First-principles data

| Crystal | Space group | Case | expt. | Method | Remark | Highest phonon wavenumber at q = 0 (without LO–TO splitting) [1/cm] |
|---|---|---|---|---|---|---|
| Cs3PS4 | I-43m | - | - | DFT (PBEsol) | without LO-TO splitting | 508 |
| CrB-type YSi | Cmcm | +1.6% uniaxial strain along [100] | - | DFT (PBEsol) | without LO-TO splitting | 351 |
| intermetallic Ti3Sn | Pm-3n | - | - | hybrid DFT (HSE06) | without LO-TO splitting | 348 |
| intermetallic Cu2Al3 | P-3m1 | uniaxial [11-20] strain of +1% | - | PET-MAD-S 1.6 (machine-learned potential) | without LO-TO splitting | 360 |
| thallium rubidium selenide (TlRbSe) | F-43m | - | - | BEEF-vdW | without LO-TO splitting | 93 |
| tantalum niobium molybdenum carbide (Ta2NbMo3C3) | P3m1 | - | - | DFT (PBEsol) | without LO-TO splitting | 667 |
| Ga9NAs8 | P31m | - | - | PET-MAD-S 1.6+D3(BJ) (machine-learned potential) | without LO-TO splitting | 477 |
| intermetallic MnCoNiZn | F-43m | - | - | hybrid DFT (HSE06) | doubtful; without LO-TO splitting | 245 |
| intermetallic Sc3MgGa2 | P4/mmm | lattice parameters set to Sc3ZnGa2 values | - | PET-OMAD-S (machine-learned potential) | without LO-TO splitting | 301 |
| cobalt silicide (Co3Si) | P6_3/mmc | uniaxial [0001] strain of +2.4% | - | DFT (LDA) | without LO-TO splitting | 366 |
| ordered CdS0.5Se0.5 | I4_1/amd | at p = 2 GPa | - | PET-MAD-S 1.6 (machine-learned potential) | without LO-TO splitting | 262 |
| ordered Si0.25Ge0.75 | R3m | -1.5% (0001) biaxial strain | - | DFT (PBEsol) | without LO-TO splitting | 405 |
| B19 TiAu | Pmma | +1.5% biaxial strain in the (001) plane | - | EAM (force field) | without LO-TO splitting | 203 |
| ordered PbZr0.5Ti0.5O3 | Cm | -1.5% (010) biaxial strain | - | MACE-MPA-0 (machine-learned potential) | without LO-TO splitting | 723 |
| tungstenite (tungsten(IV) sulfide) | P6_3/mmc | uniaxial [11-20] strain of +1.5% | WS2 (P63/mmc): highest zone-centre phonon 438 cm⁻¹ (at 300 K, by infrared reflectance, on a pressed pellet) | rev-vdW-DF2 | without LO-TO splitting | 428 |
| Ba2Sb2O7 | Imma | - | - | MACE-MPA-0 (machine-learned potential) | without LO-TO splitting | 703 |
| intermetallic Re2FeSn3 | Cmmm | lattice parameters set to Mn2FeSn3 values | - | DFT (r2SCAN) | doubtful; without LO-TO splitting | 245 |
| platinum titanium gallium germanide (Pt4TiGa3Ge4) | P-43m | - | - | MACE-MPA-0 (machine-learned potential) | without LO-TO splitting | 215 |
| yttrium bismuth oxide (Y2BiO2) | I4/mmm | -1.2% (100) biaxial strain | - | DFT (r2SCAN) | without LO-TO splitting | 541 |
| Pt3TeS5 | Cm | +3% axial strain along [010] at fixed cross-section | - | rVV10 | without LO-TO splitting | 323 |
| Ba4As2HBr | R-3m | (0001) biaxial strain, ε∥ = +3%, ε⊥ = 0 | - | hybrid DFT (HSE06) | without LO-TO splitting | 544 |
| ordered PbSe0.8Te0.2 | R-3m | -2% (0001) biaxial strain | - | SevenNet-0 (machine-learned potential) | without LO-TO splitting | 139 |
| strontium platinum germanide (SrPtGe3) | I4mm | at p = 5 GPa | - | hybrid DFT (HSE06) | without LO-TO splitting | 246 |
| Cd2Al2S2Se3 | P-3m1 | - | - | DFT (LDA) | without LO-TO splitting | 558 |
| Sn2GeSi9 | P3m1 | - | - | DFT (r2SCAN) | without LO-TO splitting | 480 |
| RhPt2Zn | Cmmm | - | - | rev-vdW-DF2 | without LO-TO splitting | 227 |
| beryllium mercury telluride (Be3HgTe4) | P-43m | +1.5% (110) biaxial strain | - | DFT (r2SCAN) | without LO-TO splitting | 460 |
| intermetallic RhLiCu4 | F-43m | - | - | DFT (PBEsol) | without LO-TO splitting | 392 |
| ordered BaZr0.5Ti0.5O3 | Fm-3m | - | - | DFT (r2SCAN) | without LO-TO splitting | 780 |
| 2H-tantalum disulphide | - | uniaxial [1-100] strain of +3% | unstrained TaS2 (2H, P63/mmc): highest zone-centre phonon 404 cm⁻¹ (single crystal, 300 K, Raman spectroscopy) | rVV10 | without LO-TO splitting | 381 |
| Pt5Tl | Cmmm | - | - | DFT (r2SCAN) | without LO-TO splitting | 168 |
| intermetallic MgZrIrCu | F-43m | - | - | DFT (PBEsol) | without LO-TO splitting | 291 |